r²SCAN gives TaWCo6 (space group Pmm2) (remark: doubtful) a volume of 11.8 Å³ per atom.
r²SCAN gives FePd$_8$Ni$_2$ (space group C2/m) a volume of 14.1 Å³ per atom.
r²SCAN predicts that V$_{18}$Cu$_2$NiP$_3$ (space group P3) has a volume of 12.5 Å³ per atom.
HSE predicts that YbHCl (space group P4/nmm) has a volume of 17.1 Å³ per atom.
GGA-PBEsol predicts that BeZn$_2$Hg$_2$Te$_5$ (space group P1) has a volume of 28.9 Å³ per atom.
SG4 gives RbMg$_2$Hg$_2$As$_3$ (space group Pmmm) a volume of 25.6 Å³ per atom.
TPSS gives Ba$_2$SnBiO$_6$ (space group Fm$\bar{3}$m) a volume of 15.7 Å³ per atom.
r2SCAN+D3(BJ) gives AgAuAs$_2$O$_4$ (space group Pm) a volume of 15.1 Å³ per atom.
GGA-PBEsol gives ScCoNiGe$_2$ (space group I$\bar{4}$m2) a volume of 14.5 Å³ per atom.
r²SCAN predicts that MnCo$_3$B$_2$ (space group Fmm2) has a volume of 8.9 Å³ per atom.
GGA-PBEsol gives Ga$_2$AlN$_2$P (space group C2) (remark: doubtful: it relaxed to a cell whose proportions differ from the given one's by over 8%) a volume of 13.7 Å³ per atom.
GGA-PBEsol gives Ca2LaN2 (space group R-3m) a volume of 21.6 Å³ per atom.
GGA-PBEsol predicts that rock-salt AlP (space group Fm-3m) has a volume of 15.9 Å³ per atom.
GGA-PBEsol gives Ni$_3$Sb (space group Pm$\bar{3}$m) a volume of 12.5 Å³ per atom. Measurements on Ni3Sb (Pmmn) find a volume of 13.02 Å³/atom (diffraction).
r2SCAN+SOC predicts that Nb$_2$VW$_9$ (space group Immm) has a volume of 16.0 Å³ per atom.
GGA-PBEsol predicts that Sn3O4 (space group Pbam) has a volume of 15.9 Å³ per atom.
PET-OMat-S (machine-learned potential) predicts that Zr6MoWN12 (space group Cm) has a volume of 12.6 Å³ per atom.
HSE gives Ta$_3$Nb$_3$W$_4$Mo$_4$ (space group Cmmm) a volume of 16.5 Å³ per atom.
rVV10 gives Ti$_2$VSn$_2$S$_{10}$ (space group C2/m) a volume of 21.1 Å³ per atom.
SevenNet-0 (machine-learned potential) gives rock-salt indium nitride (space group Fm$\bar{3}$m) a volume of 13.1 Å³ per atom. As measured, InN (P63mc) has a volume of 15.39 Å³/atom (diffraction).
GGA-PBEsol predicts that Sc$_6$AlGaO$_2$ (space group Fmmm) has a volume of 16.5 Å³ per atom.
r²SCAN gives SrPdAs (space group Cmcm) a volume of 23.7 Å³ per atom.
PET-OMat-S (machine-learned potential) predicts that Ni3Sn (space group I4/mmm) has a volume of 12.9 Å³ per atom. Experiment gives Ni3Sn (Fm-3m) a volume of 13.37 Å³/atom (diffraction).
r²SCAN predicts that Ag$_2$Ga$_2$SeTe$_3$ (space group C2) has a volume of 29.1 Å³ per atom.
GGA-PBEsol gives Zr$_5$C$_2$N$_3$ (space group I4/mmm) a volume of 12.2 Å³ per atom.
EAM (force field) gives Ag2CuAl5 (space group Cmmm) a volume of 16.2 Å³ per atom.
r2SCAN+rVV10 predicts that CaCr2B6 (space group Immm) has a volume of 9.1 Å³ per atom.
r²SCAN gives Hf3Nb3Pd4Al6 (space group Amm2) a volume of 17.5 Å³ per atom.
GGA-PBEsol gives Pt$_4$AlGa (space group Pmc2$_1$) a volume of 14.6 Å³ per atom.
GGA-PBEsol predicts that LaZnAl (space group C2/m) has a volume of 22.2 Å³ per atom.
CHGNet 0.3.0 (machine-learned potential) gives KNa$_3$H$_4$ (space group Pm$\bar{3}$m) a volume of 15.7 Å³ per atom.
MACE-MPA-0 (machine-learned potential) predicts that Ni3Au2CuSn6 (space group P-31m) has a volume of 19.8 Å³ per atom.